CsBrO4 (I41/amd): theory against experiment

### Volume
| source | value | notes |
|---|---|---|
| HSE06 | 21.25 Å³/atom | calculated |
| sX-LDA | 18.17 Å³/atom | calculated |
| PBEsol | 20.12 Å³/atom | calculated |
| SG4 | 21.07 Å³/atom | calculated |
| r²SCAN+D3(BJ) | 19.72 Å³/atom | calculated |
| r²SCAN | 20.24 Å³/atom | calculated |
| LDA | 17.29 Å³/atom | calculated |
| PBEsol+D3(BJ) | 19.14 Å³/atom | calculated |
| SevenNet-0+D3(BJ) (machine-learned potential) | 20.66 Å³/atom | calculated |
| r²SCAN+rVV10 | 19.37 Å³/atom | calculated |
| SevenNet-l3i5 (machine-learned potential) | 22.01 Å³/atom | calculated |
| MACE-MPA-0 (machine-learned potential) | 21.79 Å³/atom | calculated |
| measured | 20.42 Å³/atom | diffraction |

### Lattice constant c
| source | value | notes |
|---|---|---|
| HSE06 | 15 Å | calculated |
| measured | 14.821 Å | diffraction |

### Lattice constant a
| source | value | notes |
|---|---|---|
| HSE06 | 5.83 Å | calculated |
| measured | 5.751 Å | diffraction |